Sc2AgGa3 [P3m1] / HISS / volume per atom 18.4 A^3/atom
As2S3 [Pmn2_1] / PET-MAD-S 1.6+D3(BJ) (machine-learned potential) / volume per atom 26.3 A^3/atom; vs observed: As2S3 (P21/c): volume 23.38 Å³/atom (diffraction)
Ba4Mg2AgAuSn4 [Imm2] / rev-vdW-DF2 / density of electronic states g(E) within roughly 0.4 eV on either side of the Fermi level 0.758 states/eV per atom
Ti3Ga [I4/mmm] / PBEsol (remark: doubtful) / Drude plasma energy ħω_p along the c axis 2.206 eV / ρλ along the c-axis 25.34 10⁻¹⁶ Ω m²